Calculated properties

Q: What does r²SCAN+rVV10 give for Li3In (Fm-3m)?
A: The average volume per atom is 18 Å^3/atom.

Task: estimate the r²SCAN result for SrAs2S4 (P1).
Answer: average volume per atom 26 Å^3/atom

Q: What does r²SCAN give for NaTa3N5 (Cmcm)?
A: The average volume per atom is 12 Å^3/atom.
Experimentally, NaTa3N5 (Cmcm) has a volume of 11.69 Å³/atom (diffraction).

Q: What does r²SCAN+rVV10 give for KSmS2 (R-3m)?
A: The average volume per atom is 27 Å^3/atom.
Experiment gives it a volume of 26.78 Å³/atom (293 K, diffraction).

Task: estimate the r²SCAN result for KTa2Nb2O6 (P4/mmm).
Answer: average volume per atom 13 Å^3/atom

Task: estimate the r²SCAN+rVV10 result for LiScSb (P4/nmm).
Answer: average volume per atom 25 Å^3/atom

Q: What does r²SCAN give for La3Cu2 (I4/mmm)?
A: The average volume per atom is 27 Å^3/atom.

Q: What does r²SCAN give for YCu6Si2 (I4/mmm)?
A: The average volume per atom is 14 Å^3/atom.

Task: estimate the HSE06+D3 result for delafossite silver indium oxide (R-3m).
Answer: average volume per atom 14 Å^3/atom
In experiments on it, the volume is 14.63 Å³/atom (diffraction).

Q: What does r²SCAN give for Mn3Pd5Sn2 (R-3m)?
A: The average volume per atom is 16 Å^3/atom.

Task: estimate the r²SCAN result for Zr2Cd (I4/mmm).
Answer: average volume per atom 22 Å^3/atom

Task: estimate the PBEsol result for Ti2In2N (R-3m).
Answer: average volume per atom 16 Å^3/atom

Q: What does HSE06 give for La3RhO6 (R-3)?
A: The average volume per atom is 15 Å^3/atom.

Q: What does PBEsol give for TiCrAs (P-62m)?
A: The average volume per atom is 14 Å^3/atom.

Q: What does r²SCAN+rVV10 give for Hg8Zn3MnTe12 (P1)?
A: The average volume per atom is 33 Å^3/atom.

Task: estimate the HSE06 result for ScZn8In7P8S8 (P1).
Answer: average volume per atom 23 Å^3/atom